Computed values

LaC in I-43m
functional: SevenNet-0 (machine-learned potential)
E_form: 0.59 eV atom⁻¹

HfTa3CN3 in Pm-3m
functional: HSE06
ν (Hill average): 0.287
v_L (polycrystal): 6.184 km/s
S-wave velocity of the polycrystalline material: 3.379 km/s
Debye temperature from elastic constants: 506.4 K

ScGeSbTe4 in R3m
functional: r2SCAN+rVV10
remark: without LO-TO splitting
ω_max(Γ): 245 cm^-1

NiSe2 in P-3m1
functional: r2SCAN+D3(BJ)
mean atomic volume: 18.0 Å3/atom
experimental value: NiSe2 (Pa-3): volume 17.65 Å³/atom (diffraction)

Ta4Co7Rh in P-1
functional: SevenNet-0 (machine-learned potential)
S-wave velocity of the polycrystalline material: 1.928 km/s
Debye temperature from elastic constants: 275.5 K

EuNiZnAl2 in I4mm
functional: PET-OMat-S (machine-learned potential)
elastic stiffness constant C44: 44.03 GPa
ν (Hill average): 0.307
v_L (polycrystal): 4.422 km/s
S-wave velocity of the polycrystalline material: 2.333 km/s
Debye temperature from elastic constants: 293.3 K

YTlSe2 in P63/mmc, -1% biaxial strain in the (0001) plane
functional: PBEsol
softest optical mode frequency at q = 0 (negative if unstable): 36.19 cm^-1
orientationally averaged electronic relative permittivity ε_r,∞: 8.771
direction-averaged n(0): 2.962
birefringence (n_e − n_o): 0.184

Ta2O5 in Cmmm, at 3 GPa
functional: r2SCAN
softest optical mode frequency at q = 0 (negative if unstable): -25.43 cm^-1

AgScSe2 in R-3m
functional: LDA
E_form: -1.07 eV atom⁻¹

SrZnO2 in R-3m, +1% biaxial strain in the (10-10) plane
functional: vdW-DF
mean atomic volume: 20.1 Å3/atom
experimental value: unstrained SrZnO2 (Pnma): volume 13.90 Å³/atom (diffraction)

NiCN2 in R-3m, -4.5% biaxial strain in the (0001) plane, other dimensions held
functional: r2SCAN+rVV10
largest local magnetic moment (spin contribution): 1.439 μ_B
strain-induced change in total energy: 34.76 meV/atom
average of the two in-plane principal stresses (tension taken as positive): -14.04 GPa

TaN in P-62m, +0.8% biaxial strain in the (0001) plane
functional: HSE06
theoretical E_gap: 0.00 eV
experimental value: unstrained TaN (ε, hexagonal, P-62m): band gap 0 eV (a metal, no gap)

Al3Ga5P3As4Sb in Pm
functional: r2SCAN
hole effective mass (harmonic mean over directions): 0.238 m0
max. Γ phonon freq. (computed cell): 444.5 cm^-1
mixing energy relative to Ga8P3As4Sb and Al8P3As4Sb in the Pm structure: 8.474 meV/atom

NbMoS3Se in P3m1, +1.5% uniaxial strain along [11-20]
functional: LDA
mean atomic volume: 18.2 Å3/atom

Ag2Al2SSe3 in C2
functional: MACE-MPA-0 (machine-learned potential)
softest optical mode frequency at q = 0 (negative if unstable): 27.46 cm^-1

CoNiSi2 in P4mm
functional: AM05
density of states within about 0.2 eV of the Fermi energy: 0.537 states/eV per atom
mean carrier speed at the Fermi energy: 2.983 10⁵ m/s

MgCdO2 in Pmmn, on the lattice of MgZnO2
functional: r2SCANh
theoretical E_g (direct): 4.059 eV

Al2ZrO5 in Cmcm, +1% biaxial strain in the (001) plane
functional: r2SCAN
remark: without LO-TO splitting
ω_max(Γ): 849 cm^-1

CuAuSn in I4/mmm, +1.5% biaxial strain in the (001) plane
functional: PET-OMAD-S (machine-learned potential)
remark: without LO-TO splitting
ω_max(Γ): 179 cm^-1

Mo4CoP in I422, on the lattice of Ta4CoP
functional: HSE06
density of states within about 0.2 eV of the Fermi energy: 0.670 states/eV per atom

InGaAlPAs2 in Cm
functional: r2SCAN+SOC
remark: doubtful: it includes the strain energy of another functional's geometry
mixing energy relative to Ga2AlPAs2 and In2AlPAs2 in the Cm structure: 2.632 meV/atom

wolframite-type NiMoO4 in P2/c, -2% biaxial strain in the (010) plane
functional: optB88-vdW
remark: not the ground state
theoretical E_gap: 0.44 eV
experimental value: unstrained NiMoO4 (P2/c): band gap 1.7 eV (polycrystal, 295 K, optical reflectance edge)

Ta2TiMoP4 in P3m1
functional: LDA
E_form: -1.00 eV atom⁻¹

C15 NbCo2, +3% uniaxial strain along [111]
functional: r2SCAN
softest optical mode frequency at q = 0 (negative if unstable): -82.34 cm^-1